| compound | symmetry | case | theory | remark | result | experiment |
|---|---|---|---|---|---|---|
| Mo2Cr3Fe | R-3m | at 4 GPa | PET-OMat-S (machine-learned potential) | - | volume 12.6 Å³/atom | - |
| NNbO2Sr | P4mm | +1.5% shear strain between [100] and [001] | QSGW | - | calculated band gap 3.82 eV | unstrained NNbO2Sr (alloy, I4/mcm): band gap = 1.9 eV (optical absorption edge) |
| Al3Co4Sn | P4/mmm | on the lattice of Co4Al3Ge | hybrid DFT (HSE06) | doubtful; without LO-TO splitting | highest zone-center phonon 428 cm-1 | - |
| CsGeP | P3m1 | - | DFT-PBEsol | - | formation energy -0.26 eV/atom | - |
| CaGeO | P4/nmm | on the lattice of CaGeN | DFT (r2SCAN) | - | resistivity times mean free path, ρλ (along c) 39.44 10⁻¹⁶ Ω m² | - |
| Ru6TaTi | P4/mmm | - | DFT (r2SCAN) | - | formation energy -0.20 eV/atom | - |
| AgVZr | P4/nmm | at 2.5 GPa | DFT-PBEsol | - | volume 16.9 Å³/atom | - |
| cubic aluminum phosphide | - | +1.5% shear strain between [110] and [001] | HISS | - | calculated smallest direct gap 4.646 eV | unstrained AlP (zincblende, F-43m): smallest direct gap = 3.63 eV (at zone centre, extrapolated to 0 K) |
| MoN4Nb2Ti | Pmm2 | - | mBEEF | - | density of states within about 0.2 eV of the Fermi level 0.186 states/eV per atom | - |
| Fe2NiW | P4/mmm | at 2.5 GPa | DFT-PBEsol | without LO-TO splitting | highest zone-center phonon 274 cm-1 | - |
| FePd2Rh | I-4m2 | at 4 GPa | DFT-PBEsol | - | density of states within about 0.2 eV of the Fermi level 1.270 states/eV per atom; mean Fermi velocity 2.532 10⁵ m/s; spin polarisation near the Fermi level 8.84 %; largest spin moment on one atom 3.088 μB | - |
| zinc-blende Si0.5Ge0.5 | - | +1.5% biaxial strain in the (111) plane, other dimensions held | HSEsol | - | calculated smallest direct gap 2.083 eV | - |
| L12 zirconium trialuminide | Pm-3m | - | SevenNet-0 (machine-learned potential) | - | lowest optical phonon at the zone centre (negative if imaginary) 172.1 cm⁻¹ | - |
| AuCNO | Cmcm | - | evGW0@PBEsol | - | calculated band gap 2.10 eV | - |
| AgAuIn | R-3m | - | v2-sregTM | - | density of states within about 0.2 eV of the Fermi level 0.349 states/eV per atom | - |
| ordered Ba0.5Ca0.5AuAg | P-3m1 | at 2 GPa | hybrid DFT (HSE06) | - | density of states within about 0.2 eV of the Fermi level 0.276 states/eV per atom | - |
| SiSr2Zn | Amm2 | - | DFT (LDA) | - | density of states within about 0.2 eV of the Fermi level 0.651 states/eV per atom; mean Fermi velocity 2.193 10⁵ m/s | - |
| Ca4Po3S | Pm-3m | - | DFT (r2SCAN) | - | lowest optical phonon at the zone centre (negative if imaginary) -85.35 cm⁻¹; mean electronic relative permittivity 6.223; long-wavelength refractive index (mean over directions) 2.495; birefringence (extraordinary less ordinary index) 0.000 | - |
| Ca2LuWO6 | C2/m | - | DFT (r2SCAN) | - | formation energy -3.07 eV/atom | - |
| BaGaN | P4/nmm | - | vdW-DF3-opt2 | - | volume 21.7 Å³/atom | - |
| Al2CNOSc | R-3m | +1.5% uniaxial strain along [11-20] | SevenNet-l3i5+D3(BJ) (machine-learned potential) | - | energy relative to the unstrained cell 2.122 meV/atom; uniaxial stress, positive in tension 4.100 GPa | - |
| chalcopyrite silver aluminium sulfide | I-42d | +2% uniaxial strain along [001] | vdW-DF-C09 | - | volume 21.1 Å³/atom | unstrained AgAlS2 (I-42d): volume = 20.80 Å³/atom (diffraction) |
| ordered In2As0.5P0.5Bi | I-4 | +1.5% biaxial strain in the (001) plane, other dimensions held | DFT (r2SCAN) | - | mean distance to the nearest neighbour 2.703 Å; shortest distance from P to its first shell of neighbours 2.614 Å; longest distance from P to its first shell of neighbours 2.614 Å | - |
| Al2N3Sc | Imm2 | - | DFT-PBEsol | - | formation energy -1.50 eV/atom | - |
| Ba2BiO6Os | R-3 | - | mBEEF | not the ground state | calculated band gap 0.85 eV | - |
| P2ScTi | R-3m | at 10 GPa | DFT-PBEsol | - | calculated band gap 0.00 eV | - |
| InGa2AlO6 | R-3 | +0.75% biaxial strain in the (0001) plane | DFT-PBEsol | - | energy relative to the unstrained cell 1.745 meV/atom; mean in-plane stress, positive in tension 3.498 GPa | - |
| ordered PbS0.8Se0.2 | I4/mmm | - | DFT (r2SCAN) | - | calculated band gap 0.64 eV | - |
| STeTlY | C2/m | - | DFT-PBEsol | - | shear modulus (Hill average) 24.54 GPa; Young's modulus (Hill average) 61.39 GPa; highest zone-centre vibration of the computed cell 251.3 cm⁻¹; energy of mixing from YTlTe2 and YTlS2 in the R-3m structure 6.922 meV/atom; Poisson's ratio (Hill average) 0.251; longitudinal speed of sound in a polycrystal 3.341 km/s | - |
| CdS3Si | R-3 | - | vdW-DF-C09 | without LO-TO splitting | highest zone-center phonon 454 cm-1 | - |
| CoPdAgIn | Pmmm | - | hybrid DFT (HSE06) | - | lowest optical phonon at the zone centre (negative if imaginary) 97.91 cm⁻¹ | - |
| Bi3In4Sb | I4mm | - | DFT-PBEsol | - | density 8.695 g/cm³; mean distance to the nearest neighbour 3.066 Å; lattice constant a 6.875 Å; lattice constant c 9.761 Å; mean distance from Bi to its 4 nearest neighbours 3.105 Å; mean distance from Sb to its 4 nearest neighbours 3.042 Å | - |